Computed values

RbScSe₂O₆ (P6₃mc) / PBE0 / theoretical energy band gap: 6.78 eV; vs measured: optical gap 4.9 eV (298 K, UV-vis diffuse reflectance)